Simulation summary

[DFT (r2SCAN)] tetragonal FeNi9Cu2 in P4/mmm, tetragonal, under uniaxial strain of +1.2% in the [001] direction: atomic volume = 11 Å³ per atom
[DFT (r2SCAN)] trigonal PdAuP2 in P-3m1, trigonal, P = 2 GPa: atomic volume = 17 Å³ per atom
[PET-OMAD-S (machine-learned potential)] orthorhombic NbGeW2Si2 in Amm2, orthorhombic (remark: without LO-TO splitting): highest-frequency Γ mode without LO–TO splitting = 408 cm^-1
[PET-OMat-S+D3(BJ) (machine-learned potential)] trigonal Cd5BeSe4Te2 in P3m1, trigonal: elastic constant C44 = 11.23 GPa, Poisson's ratio ν_H in the Hill approximation = 0.395, v_L (polycrystal) = 3.332 km/s, aggregate shear-wave velocity V_S = 1.386 km/s, θ_D^el = 152.7 K
[PET-OMat-S (machine-learned potential)] CuGaSiSe4 in Ama2: compression modulus = 35 GPa
[DFT (r2SCAN)] tetragonal Pt5Ni2 in I4/mmm, tetragonal, under uniaxial strain of +0.5% in the [110] direction: net magnetic moment μ = 0.5 μ_B/atom
[MACE-MPA-0 (machine-learned potential)] tetragonal Zr2Mn in I4/mmm, tetragonal: shear modulus (VRH average) = 28.66 GPa, VRH Young's modulus = 78.16 GPa, elastic constant C11 = 202.5 GPa, elastic constant C12 = 61.51 GPa, elastic constant C13 = 72.41 GPa, elastic constant C33 = 96.49 GPa
[CHGNet 0.3.0 (machine-learned potential)] hexagonal Y3NiLiCuAl3 in P-62c, hexagonal, (0001) in-plane biaxial strain of +2.4%: strain energy = 3.416 meV per atom, half-trace of the in-plane stress tensor (compression negative) = 0.994 GPa
[DFT (PBEsol)] tetragonal MnGe2 in P4/mmm, tetragonal, ferromagnetic (100) planes stacked antiferromagnetically: electronic DOS in a window of about ±0.4 eV centered on the Fermi energy = 0.818 states/eV per atom, largest atomic spin magnetic moment = 0.000 μB, energy relative to the FM-initialized state = 23.40 meV per Mn atom
[DFT (PBEsol)] scheelite LuPO4: formation energy from the elements = -3.0 eV per atom [experiment: LuPO4 (I41/amd): formation enthalpy -1956 kJ/mol (powder, 298.15 K, oxide-melt solution calorimetry)]
[r2SCAN+D3(BJ)] orthorhombic Zr2NbMoS8 in Imm2, orthorhombic: cell parameter a = 3.411 Å, lattice parameter b = 24.48 Å, unit-cell parameter c = 5.910 Å, density = 4.226 g/cm3, average nearest-neighbour interatomic distance = 2.471 Å
[rVV10] monoclinic SbCl5 in P21/c, monoclinic, P = 4 GPa: minimum optical phonon frequency ω_min at the Γ point (imaginary modes negative) = 38.84 cm^-1
[MACE-MPA-0 (machine-learned potential)] triclinic CuZn2P2O8 in P-1, triclinic: formation energy from the elements = -1.9 eV per atom
[hybrid DFT (HSE06)] chalcopyrite AgAlS2, [110], [001] shear strain component = +1.5%: CBM effective mass = 0.24 m_0
[DFT (PBEsol)] tetragonal FeCo2PtN in P4/mmm, tetragonal, (001)-plane biaxial strain: +2%, cell clamped out of plane (remark: doubtful): magnetocrystalline anisotropy energy (MAE, easy axis positive) = -0.063 meV per atom, volumetric magnetocrystalline anisotropy K_mc (positive for easy axis, negative for easy plane) = -0.912 MJ/m³
[DFT (PBEsol)] Sb4SSeTe4, sheet, +2% uniaxial strain along a shortest lattice vector, other dimensions held: CBM effective mass = 0.10 m_0
[DFT (PBEsol)] cubic Rh3Au in Pm-3m, cubic, lattice fixed to that of Pt3Au (remark: without LO-TO splitting): highest-frequency Γ mode without LO–TO splitting = 173 cm^-1
[DFT (PBEsol)] rhombohedral Ti2BiAs in R-3m, rhombohedral, lattice fixed to that of Zr2BiAs: elastic constant C13 = 25.21 GPa, elastic constant C33 = 84.05 GPa, elastic constant C44 = 29.47 GPa, Poisson's ratio ν_H in the Hill approximation = 0.265, v_L (polycrystal) = 3.446 km/s, aggregate shear-wave velocity V_S = 1.948 km/s
[r2SCAN-L] rhombohedral ordered Cd0.2Hg0.4Zn0.4S in R3m, rhombohedral: reciprocal of the direction-averaged inverse hole effective mass = 0.271 m_0
[DFT (PBEsol)] orthorhombic Fe2Co3Pt2Ni in Pmm2, orthorhombic: atomic volume = 12 Å³ per atom
[DFT (r2SCAN)] monoclinic Li2HgSiSe3Te in Cc, monoclinic: atomic volume = 26 Å³ per atom
[DFT (r2SCAN)] BaTi2GaO6 in Cm: density = 5.721 g/cm3, average nearest-neighbour interatomic distance = 2.001 Å, cell parameter a = 9.237 Å, lattice parameter b = 5.707 Å, unit-cell parameter c = 5.358 Å, lattice angle β of the conventional cell = 125.0 deg
[DFT (PBEsol)] Ti5Al2C3 MAX phase, (11-20) in-plane biaxial strain of +2%: atomic volume = 13 Å³ per atom
[TM] Sr3Au2Zn2As4 in P-3m1: electronic DOS in a window of about ±0.4 eV centered on the Fermi energy = 0.108 states/eV per atom